compound	space group	system	method	remark	result	measured
MnPd₂In	Fm3̄m	-	r2SCAN meta-GGA	-	lattice parameter a 6.376 Å; density ρ 9.803 g/cm^3; average nearest-neighbor distance 2.761 Å; shortest bond length from Pd to its first coordination sphere 2.761 Å; longest Pd–neighbour distance in the first coordination sphere 2.761 Å	a = 6.373 Å (L2_1)
IrPd₃	Pm3̄m	-	DFT (PBEsol)	-	near-Fermi-level density of states (DOS, window half-width ≈ 0.2 eV) 1.445 states/eV per atom; ⟨vF⟩ 3.553 10⁵ m/s; Hill shear modulus 97.82 GPa; Hill Young's modulus EH 259.4 GPa; C11 333.6 GPa; C12 206.4 GPa	-
Mg₃HgO₄	R3̄m	-	MACE-MPA-0 (machine-learned potential)	-	enthalpy of formation -2.14 eV per atom	-
SrSnSeTe	Pmm2	-	LAK	-	effective mass of electrons 0.33 mₑ	-
ZrSe	P4/nmm	-	HSE06 hybrid DFT	-	lowest Γ-point phonon frequency excluding acoustic modes (imaginary reported as negative) -84.44 cm⁻¹	-
TiVSi	P4/nmm	-	DFT (PBEsol)	-	enthalpy of formation -0.73 eV per atom	-
Mo₄W	P1̄	-	r2SCAN meta-GGA	-	near-Fermi-level density of states (DOS, window half-width ≈ 0.4 eV) 0.583 states/eV per atom; highest phonon frequency at q = 0 for the cell used in the calculation 269.9 cm⁻¹	-
CaLa₂Ru	R3̄m	-	DFT (PBEsol)	-	bulk modulus B0 25 GPa	-
Sc2CuO4	P4/ncc	-	r²SCAN+D3(BJ)-ATM	not the ground state	maximum site-projected spin moment 0.601 μB	-
SrHOI	P6₃mc	-	SCAN+rVV10	-	volume per atom 22.4 Å^3/atom	-
Rb3Li2I5	Immm	-	DFT-LDA	-	effective mass of electrons 0.28 mₑ	-
ScAgNiSn	F4̄3m	-	r2SCAN meta-GGA	-	volume per atom 17.1 Å^3/atom	-
YScN2	Pmmn	-	r2SCAN meta-GGA	-	lattice parameter a 3.318 Å; lattice parameter b 4.735 Å; lattice parameter c 6.663 Å; density ρ 5.136 g/cm^3; average nearest-neighbor distance 2.305 Å; shortest bond length from Sc to its first coordination sphere 2.267 Å	-
BaSrZnTeO₆	Cm	-	DFT (PBEsol)	-	mean clamped-ion dielectric constant 4.716; long-wavelength index of refraction (isotropic average) 2.172	-
cubic BaFeO₃	Pm3̄m	at 3 GPa	rSCAN	-	magnetization M 0.80 μB/atom	BaFeO3 (cubic perovskite, Pm-3m) at ambient pressure: saturation moment per atom 0.7 μB (powder, in a saturating field, magnetisation)
Ni₂PtAg₃Bi₆	R3̄	+1% biaxial strain in the (0001) plane, other dimensions held	OFR2	-	near-Fermi-level density of states (DOS, window half-width ≈ 0.4 eV) 0.415 states/eV per atom	-
NbTe₂Br₂	P1̄	-	SevenNet-l3i5+D3(BJ) (machine-learned potential)	doubtful: it relaxed to a cell whose proportions differ from the given one's by over 8%	lowest Γ-point phonon frequency excluding acoustic modes (imaginary reported as negative) 48.74 cm⁻¹	-
CaMgO₂ (calcium magnesium oxide)	P4/nmm	-	AK13	-	calculated band gap Eg 4.05 eV	-
LaNi2Si2	I4/mmm	-	optB86b-vdW	-	near-Fermi-level density of states (DOS, window half-width ≈ 0.2 eV) 0.775 states/eV per atom	-
RbScC₂O₆	R3̄	-	RPA@r²SCAN	-	enthalpy of formation -2.25 eV per atom	-
AlB₂As₃	I4̄m2	-	r2SCAN meta-GGA	-	lattice parameter a 3.559 Å; lattice parameter c 15.67 Å; density ρ 4.575 g/cm^3; average nearest-neighbor distance 2.169 Å	-
SrMgAgSn₂	I4̄m2	-1.5% uniaxial strain along [001]	r2SCAN meta-GGA	-	calculated band gap Eg 0.00 eV	-
MnFe₅	P2/m	-	HSE06 hybrid DFT	doubtful	volume per atom 13.2 Å^3/atom	-
AlGa₂AsO₇	Cm	-	SevenNet-0 (machine-learned potential)	-	Hill shear modulus 52.86 GPa; Hill Young's modulus EH 141.2 GPa; Poisson's ratio νH in the Hill approximation 0.336; longitudinal sound speed in the polycrystalline material 6.843 km/s; vt (polycrystal) 3.404 km/s; Debye temperature from elastic constants 501.1 K	-
LiFeSn₂O₆	R3	-	rigid-ion Morse (force field)	not the ground state	lowest Γ-point phonon frequency excluding acoustic modes (imaginary reported as negative) 167.8 cm⁻¹	-
Al₆PAs₄Sb	P3m1	-	DFT (PBEsol)	-	enthalpy of formation -0.37 eV per atom	-
V2S3Se	Pm	-	r²SCAN+rVV10	-	magnetization M 0.35 μB/atom	-
ceria (CeO₂)	Fm3̄m	+1.6% uniaxial strain along [110]	PET-OMat-S (machine-learned potential)	-	volume per atom 13.7 Å^3/atom	unstrained CeO2 (Fm-3m): volume 13.18 Å³/atom (298 K, diffraction)
Zr₅Mo	Cmmm	-	PBEsol+DMFT	-	largest persistent d-electron local moment in the paramagnet 0.155 μB; largest instantaneous d-electron local moment 1.732 μB; QP mass enhancement 1.025	-
Mg₃Te₂S	Cc	+1.5% biaxial strain in the (001) plane, other dimensions held	DFT (PBEsol)	-	static εr 8.1	-
Ba₂TiSnS₆	R3̄	-	HSE06 hybrid DFT	doubtful: the cell and its end members may not have kept one structure	E_mix (ref. BaSnS₃ and BaTiS₃, both R3̄c) 25.76 meV per atom	-
MgCdO2	R3m	-	PET-MAD-S 1.6 (machine-learned potential)	-	Hill shear modulus 29.94 GPa; Hill Young's modulus EH 82.38 GPa; ΔE (vs. R3̄m phase) 108.4 meV per atom; Poisson's ratio νH in the Hill approximation 0.376; longitudinal sound speed in the polycrystalline material 5.472 km/s; vt (polycrystal) 2.440 km/s	-